Q: What does rev-vdW-DF2 give for Ta$_{2}$Te [P4/nmm]?
A: The D$_{calc}$ is 12.54 g/cc, the mean nearest-neighbour (NN) spacing is 2.884 Å, the unit-cell parameter a is 3.449 Å, the unit cell dimension c is 10.89 Å and the average distance from the Ta site to its 14 nearest neighbors is 3.127 Å.

Task: estimate the DFT-PBEsol result for PtCoB [Ima2].
Answer: D$_{calc}$ 14.15 g/cc, mean nearest-neighbour (NN) spacing 2.082 Å, unit-cell parameter a 4.479 Å, b-axis lattice constant 5.305 Å, unit cell dimension c 5.233 Å and average distance from the Pt site to its 15 nearest neighbors 2.625 Å

Task: estimate the DFT (LDA) result for TiSi$_{7}$C$_{8}$ [P3m1].
Answer: D$_{calc}$ 3.366 g/cc, mean nearest-neighbour (NN) spacing 1.887 Å, unit-cell parameter a 3.086 Å, unit cell dimension c 20.37 Å and average distance from the Ti site to its 4 nearest neighbors 1.984 Å

Task: estimate the DFT-PBEsol result for B$_{2}$Al$_{5}$As$_{5}$Sb$_{2}$ [R3m].
Answer: D$_{calc}$ 4.287 g/cc, mean nearest-neighbour (NN) spacing 2.348 Å, unit-cell parameter a 3.912 Å, unit cell dimension c 67.91 Å and average distance from the B site to its 4 nearest neighbors 2.321 Å

Task: estimate the DFT-PBEsol result for SrCaPI [P4/mmm].
Answer: D$_{calc}$ 3.953 g/cc, mean nearest-neighbour (NN) spacing 3.059 Å, unit-cell parameter a 4.428 Å, unit cell dimension c 6.118 Å and average distance from the I site to its 6 nearest neighbors 3.107 Å

Q: What does DFT-PBEsol give for Hf$_{3}$GeO$_{8}$ [P$\bar{4}$m2]?
A: The D$_{calc}$ is 9.577 g/cc, the mean nearest-neighbour (NN) spacing is 1.998 Å, the unit-cell parameter a is 3.496 Å, the unit cell dimension c is 10.44 Å and the average distance from the Ge site to its 4 nearest neighbors is 1.961 Å.

Task: estimate the DFT-PBEsol result for half-Heusler FeTiSb.
Answer: D$_{calc}$ 7.397 g/cc, mean nearest-neighbour (NN) spacing 2.543 Å, unit-cell parameter a 5.872 Å and average distance from the Fe site to its 8 nearest neighbors 2.543 Å

Task: estimate the DFT-PBE result for ordered RbBr$_{0.75}$Cl$_{0.25}$ [Pm$\bar{3}$m].
Answer: D$_{calc}$ 3.060 g/cc, mean nearest-neighbour (NN) spacing 3.472 Å, unit-cell parameter a 6.944 Å and average distance from the Rb site to its 6 nearest neighbors 3.472 Å

Task: estimate the DFT-PBE result for ScAg$_{2}$Mg [Fm$\bar{3}$m].
Answer: D$_{calc}$ 6.119 g/cc, mean nearest-neighbour (NN) spacing 2.929 Å, unit-cell parameter a 6.763 Å and average distance from the Sc site to its 8 nearest neighbors 2.929 Å

Task: estimate the DFT (r2SCAN) result for RuRhAl2 [Pm].
Answer: D$_{calc}$ 8.121 g/cc, mean nearest-neighbour (NN) spacing 2.563 Å, unit-cell parameter a 5.155 Å, b-axis lattice constant 4.210 Å, unit cell dimension c 7.290 Å and interaxial angle β in the conventional cell 90.01 deg

Task: estimate the rev-vdW-DF2 result for ReMoS$_{2}$Se$_{2}$ [P$\bar{6}$m2].
Answer: D$_{calc}$ 7.476 g/cc, mean nearest-neighbour (NN) spacing 2.480 Å, unit-cell parameter a 3.176 Å, unit cell dimension c 12.82 Å and average distance from the Mo site to its 6 nearest neighbors 2.414 Å

Task: estimate the DFT-PBEsol result for Zn$_{2}$CuO$_{3}$ [Cm].
Answer: D$_{calc}$ 5.762 g/cc, mean nearest-neighbour (NN) spacing 1.950 Å, unit-cell parameter a 11.86 Å, b-axis lattice constant 3.201 Å, unit cell dimension c 7.637 Å and interaxial angle β in the conventional cell 105.6 deg

Task: estimate the DFT (LDA) result for KF [Fm$\bar{3}$m].
Answer: D$_{calc}$ 2.807 g/cc, mean nearest-neighbour (NN) spacing 2.581 Å, unit-cell parameter a 5.161 Å and average distance from the K site to its 6 nearest neighbors 2.581 Å
Measurements on KF (Fm-3m) find a density of 2.48 g/cm³ (NaCl type, 293 K) and a = 5.34 Å (298 K).

Task: estimate the DFT-PBE result for RhMoAl2 [P4/mmm].
Answer: D$_{calc}$ 7.272 g/cc, mean nearest-neighbour (NN) spacing 2.660 Å, unit-cell parameter a 4.453 Å, unit cell dimension c 2.911 Å and average distance from the Mo site to its 8 nearest neighbors 2.660 Å

Task: estimate the DFT-PBE result for FeMnSr$_{2}$O$_{6}$ [P4/mmm].
Answer: D$_{calc}$ 5.555 g/cc, mean nearest-neighbour (NN) spacing 2.081 Å, unit-cell parameter a 3.850 Å, unit cell dimension c 7.703 Å and average distance from the Fe site to its 6 nearest neighbors 1.922 Å

Q: What does DFT-PBEsol give for ordered AgIn$_{0.5}$Ga$_{0.5}$O$_{2}$ [P2/m]?
A: The D$_{calc}$ is 7.275 g/cc, the mean nearest-neighbour (NN) spacing is 2.041 Å, the unit-cell parameter a is 5.450 Å, the b-axis lattice constant is 3.130 Å, the unit cell dimension c is 6.483 Å and the interaxial angle β in the conventional cell is 106.6 deg.

Task: estimate the DFT (r2SCAN) result for cubic PbCsCl$_{3}$ [Pm$\bar{3}$m].
Answer: D$_{calc}$ 4.055 g/cc, mean nearest-neighbour (NN) spacing 3.073 Å, unit-cell parameter a 5.676 Å and average distance from the Cl site to its 2 nearest neighbors 2.838 Å
In experiments on it, the density is 4.168 g/cm³ (cubic perovskite, 323 K, X-ray density) and a = 5.605 Å (perovskite, high-temperature form, above 47 C).

Task: estimate the PBE+D3(BJ) result for Sb$_{8}$Te$_{9}$ [R$\bar{3}$m].
Answer: D$_{calc}$ 6.630 g/cc, mean nearest-neighbour (NN) spacing 3.023 Å, unit-cell parameter a 4.285 Å, unit cell dimension c 100.3 Å and mean radius of the first coordination shell around the antimony site 3.058 Å
As measured, it has a = 4.274, c = 102.69 Å (293 K, diffraction).

Q: What does DFT-PBEsol give for HfRuPb$_{2}$O$_{6}$ [I4/m]?
A: The D$_{calc}$ is 10.20 g/cc, the mean nearest-neighbour (NN) spacing is 2.117 Å, the unit-cell parameter a is 5.644 Å, the unit cell dimension c is 8.071 Å and the average distance from the Hf site to its 6 nearest neighbors is 2.059 Å.

Task: estimate the DFT-PBEsol result for SnPb [R$\bar{3}$m].
Answer: D$_{calc}$ 9.550 g/cc, mean nearest-neighbour (NN) spacing 3.408 Å, unit-cell parameter a 3.408 Å, unit cell dimension c 16.91 Å and minimum pair distance r$_{min}$ around Pb sites 3.408 Å

Q: What does DFT-PBE give for Hg$_{5}$PbS$_{6}$ [Pm]?
A: The D$_{calc}$ is 6.896 g/cc, the mean nearest-neighbour (NN) spacing is 2.606 Å, the unit-cell parameter a is 7.324 Å, the b-axis lattice constant is 4.285 Å, the unit cell dimension c is 10.76 Å and the interaxial angle β in the conventional cell is 91.00 deg.

Q: What does DFT (r2SCAN) give for ScBiO$_{3}$ [R3c]?
A: The D$_{calc}$ is 7.261 g/cc, the unit-cell parameter a is 5.759 Å, the unit cell dimension c is 14.42 Å and the average distance from the Sc site to its 6 nearest neighbors is 2.129 Å.

Task: estimate the DFT-PBEsol result for VCdSb$_{2}$ [R3m].
Answer: D$_{calc}$ 6.433 g/cc, mean nearest-neighbour (NN) spacing 2.692 Å, unit-cell parameter a 4.433 Å, unit cell dimension c 18.51 Å and average distance from the V site to its 7 nearest neighbors 2.971 Å

Task: estimate the PBE+D3(BJ) result for NbScAs$_{2}$Cl$_{2}$ [P$\bar{6}$m2].
Answer: D$_{calc}$ 4.995 g/cc, mean nearest-neighbour (NN) spacing 2.663 Å, unit-cell parameter a 3.142 Å, unit cell dimension c 13.94 Å and average distance from the Sc site to its 12 nearest neighbors 2.968 Å

Q: What does rev-vdW-DF2 give for Ge$_{2}$SbInTe$_{5}$ [P3m1]?
A: The D$_{calc}$ is 6.356 g/cc, the mean nearest-neighbour (NN) spacing is 2.968 Å, the unit-cell parameter a is 4.271 Å, the unit cell dimension c is 16.86 Å and the average distance from the In site to its 6 nearest neighbors is 3.028 Å.
Experimentally, Ge2SbInTe5 (trigonal, P-3m1) has a density of 6.4356 g/cm³ (X-ray density from lattice parameters).

Q: What does DFT-PBEsol give for Sc$_{3}$BN$_{4}$ [C2/m]?
A: The D$_{calc}$ is 4.167 g/cc, the mean nearest-neighbour (NN) spacing is 2.022 Å, the unit-cell parameter a is 10.08 Å, the b-axis lattice constant is 2.926 Å, the unit cell dimension c is 5.470 Å and the interaxial angle β in the conventional cell is 94.55 deg.

Q: What does rev-vdW-DF2 give for ordered Bi$_{2}$Se$_{0.5}$Te$_{2.5}$ [Cm]?
A: The D$_{calc}$ is 7.778 g/cc, the mean nearest-neighbour (NN) spacing is 2.954 Å, the unit-cell parameter a is 15.63 Å, the b-axis lattice constant is 4.312 Å, the unit cell dimension c is 9.867 Å and the interaxial angle β in the conventional cell is 94.30 deg.

Task: estimate the DFT-PBEsol result for TaBa$_{2}$ScO$_{6}$ [P4/mmm] (ordering with P4/mmm symmetry, 33% of pairs unlike).
Answer: D$_{calc}$ 7.171 g/cc and mean nearest-neighbour (NN) spacing 2.163 Å

Q: What does rev-vdW-DF2 give for MgGe3O4 [Amm2]?
A: The D$_{calc}$ is 4.338 g/cc, the mean nearest-neighbour (NN) spacing is 1.991 Å, the unit-cell parameter a is 3.988 Å, the b-axis lattice constant is 6.735 Å, the unit cell dimension c is 8.728 Å and the average distance from the Ge site to its 4 nearest neighbors is 2.081 Å.

Task: estimate the DFT-PBE result for CrHI [P6$_{3}$/mmc].
Answer: D$_{calc}$ 4.242 g/cc, mean nearest-neighbour (NN) spacing 2.092 Å, unit-cell parameter a 4.829 Å, unit cell dimension c 6.973 Å and average distance from the Cr site to its 2 nearest neighbors 1.743 Å

Q: What does DFT-PBEsol give for TaPb$_{2}$LaO$_{6}$ [Pmm2]?
A: The D$_{calc}$ is 8.039 g/cc, the mean nearest-neighbour (NN) spacing is 2.080 Å, the unit-cell parameter a is 3.951 Å, the b-axis lattice constant is 7.963 Å, the unit cell dimension c is 5.451 Å and the average distance from the La site to its 6 nearest neighbors is 2.463 Å.

Task: estimate the DFT-PBEsol result for CdYKN$_{2}$ [P$\bar{4}$m2].
Answer: D$_{calc}$ 4.085 g/cc, mean nearest-neighbour (NN) spacing 2.443 Å, unit-cell parameter a 4.148 Å, unit cell dimension c 6.342 Å and average distance from the K site to its 6 nearest neighbors 3.058 Å